[r2SCAN, harmonic] Ca₂RuH₆ (Fm3̄m): r2SCAN frequency of the lowest optical mode at Γ (negative values denote imaginary frequencies) = 185 cm-1, r2SCAN maximum zone-center phonon frequency without the nonanalytic correction = 1858 cm-1, r2SCAN frequency of the softest cell-doubling mode (imaginary shown as negative) = 109 cm-1, largest imaginary phonon frequency (r2SCAN, given as negative, 0 if none) = 0 cm-1, r²SCAN maximum phonon frequency ω_max = 1859 cm-1, mean phonon wavenumber at the r²SCAN level = 778 cm-1
[r2SCAN, harmonic] SiO₂ (C2/m): r2SCAN frequency of the lowest optical mode at Γ (negative values denote imaginary frequencies) = 207 cm-1, r2SCAN maximum zone-center phonon frequency without the nonanalytic correction = 990 cm-1, r2SCAN frequency of the softest cell-doubling mode (imaginary shown as negative) = 114 cm-1, largest imaginary phonon frequency (r2SCAN, given as negative, 0 if none) = 0 cm-1, r²SCAN maximum phonon frequency ω_max = 1036 cm-1, mean phonon wavenumber at the r²SCAN level = 583 cm-1; vs lab value: SiO2 (rutile (stishovite), P42/mnm): highest zone-centre phonon 967 cm⁻¹ (Raman scattering)
[r2SCAN, harmonic] Ca₅Zr₃Ge₇TeO₂₈ (P2/m): r2SCAN frequency of the lowest optical mode at Γ (negative values denote imaginary frequencies) = -86 cm-1, r2SCAN maximum zone-center phonon frequency without the nonanalytic correction = 838 cm-1, r2SCAN frequency of the softest cell-doubling mode (imaginary shown as negative) = -82 cm-1, largest imaginary phonon frequency (r2SCAN, given as negative, 0 if none) = -86 cm-1, r²SCAN maximum phonon frequency ω_max = 844 cm-1
[r2SCAN+rVV10, harmonic] CsCl-type SrTe (Pm-3m): r2SCAN frequency of the lowest optical mode at Γ (negative values denote imaginary frequencies) = 81 cm-1, r2SCAN maximum zone-center phonon frequency without the nonanalytic correction = 81 cm-1, r2SCAN frequency of the softest cell-doubling mode (imaginary shown as negative) = -45 cm-1, largest imaginary phonon frequency (r2SCAN, given as negative, 0 if none) = -45 cm-1, r²SCAN maximum phonon frequency ω_max = 153 cm-1
[r2SCAN, harmonic] Ruddlesden-Popper Sr₂HfO₄ (I4/mmm): r2SCAN frequency of the lowest optical mode at Γ (negative values denote imaginary frequencies) = 59 cm-1, r2SCAN maximum zone-center phonon frequency without the nonanalytic correction = 615 cm-1, r2SCAN frequency of the softest cell-doubling mode (imaginary shown as negative) = -116 cm-1, largest imaginary phonon frequency (r2SCAN, given as negative, 0 if none) = -116 cm-1, r²SCAN maximum phonon frequency ω_max = 867 cm-1
[r2SCAN, harmonic] Be₃Zn₃P₄ (Pm): r2SCAN frequency of the lowest optical mode at Γ (negative values denote imaginary frequencies) = 53 cm-1, r2SCAN maximum zone-center phonon frequency without the nonanalytic correction = 572 cm-1, r2SCAN frequency of the softest cell-doubling mode (imaginary shown as negative) = 38 cm-1, largest imaginary phonon frequency (r2SCAN, given as negative, 0 if none) = 0 cm-1, r²SCAN maximum phonon frequency ω_max = 591 cm-1, mean phonon wavenumber at the r²SCAN level = 270 cm-1
[r2SCAN, harmonic] La₅Al₁₂ (I4̄m2): r2SCAN frequency of the lowest optical mode at Γ (negative values denote imaginary frequencies) = 53 cm-1, r2SCAN maximum zone-center phonon frequency without the nonanalytic correction = 397 cm-1, r2SCAN frequency of the softest cell-doubling mode (imaginary shown as negative) = 28 cm-1, largest imaginary phonon frequency (r2SCAN, given as negative, 0 if none) = 0 cm-1, r²SCAN maximum phonon frequency ω_max = 397 cm-1, mean phonon wavenumber at the r²SCAN level = 193 cm-1
[r2SCAN, harmonic] Dy2MgS4 (Cmc21): r2SCAN frequency of the lowest optical mode at Γ (negative values denote imaginary frequencies) = 41 cm-1, r2SCAN maximum zone-center phonon frequency without the nonanalytic correction = 335 cm-1, r2SCAN frequency of the softest cell-doubling mode (imaginary shown as negative) = 27 cm-1, largest imaginary phonon frequency (r2SCAN, given as negative, 0 if none) = 0 cm-1, r²SCAN maximum phonon frequency ω_max = 359 cm-1, mean phonon wavenumber at the r²SCAN level = 195 cm-1